Calculated properties

compound & symmetry & case & functional & remark & result & observed \\
\hline
Sb2Se2Te & - & 2D sheet, uniaxial strain of +2.25% in the sheet plane, transverse to the shortest primitive vector & HSE06@PBE & - & calculated bandgap 1.09 eV & - \\
HgCrV3O10 & C2/m & - & DFT-r2SCAN & - & magnetic moment 0.13 μ_B/atom & - \\
InGaSSe & P3m1 & - & PBE+D3(BJ) & - & cell parameter a 3.817 Å; cell length c 15.95 Å; density 4.878 g/cc; mean nearest-neighbour (NN) spacing 2.505 Å & - \\
Zr3Mn3Sn2 & P-6m2 & cell parameters taken from Ti3Mn3Sn2 & revTPSS & - & magnetic moment 0.90 μ_B/atom & - \\
ordered GaTe0.5Se0.5 & R3m & (0001)-plane biaxial strain: -3.6% & GW (G₀W₀@PBEsol) & - & calculated Eg (direct) 1.868 eV & GaTe0.5Se0.5 (alloy, monoclinic, C2/m): band gap 1.8 eV (nanostructure, photoluminescence) \\
B1 ErS & - & under uniaxial strain of -1.2% in the [001] direction & WC & not the ground state & magnetic moment 1.10 μ_B/atom & - \\
GaAl4As4Sb & R3m & -0.8% biaxial strain in the (0001) plane & DFT-PBE & - & E(ε) − E(0) 1.387 meV atom⁻¹; mean in-plane normal stress in the tension-positive convention -1.110 GPa & - \\
In2ScLaO6 & P-6m2 & - & DFT-r2SCAN & - & incompressibility 136 GPa & - \\
PtAg2NiSi4 & Pm & - & DFT-PBE & - & formation energy from the elements -0.13 eV per atom & - \\
In2GaP2Bi & P3m1 & (0001)-plane biaxial strain: -1% & DFT-r2SCAN & - & atomic volume 27.2 A^3/atom & - \\
BaPd2Sb2 & P4/mmm & (001)-plane biaxial strain: +1% & CHGNet 0.3.0 (machine-learned potential) & without LO-TO splitting & top zone-centre optical mode 161 1/cm & - \\
NaSb2 & Fd-3m & - & SevenNet-0 (machine-learned potential) & - & atomic volume 30.4 A^3/atom & - \\
ordered NbAs0.25P0.75 & C2 & under uniaxial strain of -1.2% in the [010] direction & PET-OMat-S (machine-learned potential) & - & atomic volume 16.5 A^3/atom & - \\
Li2TlAl & Fm-3m & - & vdW-DF2 & - & atomic volume 20.7 A^3/atom & - \\
Ag2CuAl & P4/mmm & at 16 GPa & MACE-MPA-0 (machine-learned potential) & without LO-TO splitting & top zone-centre optical mode 311 1/cm & - \\
LaScInBiO6 & Pm & - & DFT-PBEsol & doubtful & electron effective mass m* 1.38 m0 & - \\